Computed values

- LaAuCuGaSn in #129, 1 + 1 superlattice: PET-OMat-S (machine-learned potential) C44 39.41 GPa, maximum phonon frequency at Γ (simulation cell) 222.7 cm-1, Poisson's ratio (Voigt–Reuss–Hill average) 0.332, longitudinal acoustic velocity (polycrystalline average) 3.598 km/s, speed of sound (shear waves, polycrystal) 1.804 km/s, elastic-constant Debye temperature TD 216.6 K
- La2ZrTiSiGe in #17, 1 + 1 superlattice: BEEF-vdW density of states N(E) averaged over approximately EF ± 0.4 eV 1.274 states/eV per atom
- SmOBr in #129: OFR2 (remark: doubtful: it includes the strain energy of another functional's geometry) enthalpy of formation -2.9 eV atom⁻¹; vs measured: formation enthalpy -941.3 kJ/mol (with estimated heat capacities, at 298 K, by Knudsen effusion)
- BaLu2O2 in #139: SCAN (remark: doubtful: it includes the strain energy of another functional's geometry) enthalpy of formation -2.5 eV atom⁻¹
- MnNiSi in Pnma: hybrid DFT (HSE06) computed bandgap energy 0.0 eV
- ZrV2C in #63: AM05 (remark: doubtful: it includes the strain energy of another functional's geometry) enthalpy of formation -0.4 eV atom⁻¹
- Cu3Au-type TiIr3: MACE-MPA-0 (machine-learned potential) enthalpy of formation -0.7 eV atom⁻¹
- Rb2Zn2AsP in #164, 2 + 2 superlattice: DFT-PBEsol elastic-constant Debye temperature TD 269.4 K
- ZrNbC in #164, 4 + 4 superlattice: hybrid DFT (HSE06) (remark: doubtful: it includes the strain energy of another functional's geometry) enthalpy of formation -0.7 eV atom⁻¹
- Sr2Mg4CuAu in C2/m, 2 + 2 superlattice: DFT-PBEsol density of states N(E) averaged over approximately EF ± 0.4 eV 0.555 states/eV per atom
- inverse perovskite Ti3InN: DFT (r2SCAN) cell volume per atom 15 Å^3/atom
- Pd4AgAuSn2 in #123, 1 + 1 superlattice: DFT (r2SCAN) ρ 11.94 g/cm3, mean nearest-neighbour distance 2.795 angstrom, a-axis lattice constant 4.543 angstrom, cell parameter along the c axis 6.523 angstrom, average distance d_avg from Au to the 8 nearest atoms 2.799 angstrom, average distance d_avg from Ag to the 8 nearest atoms 2.794 angstrom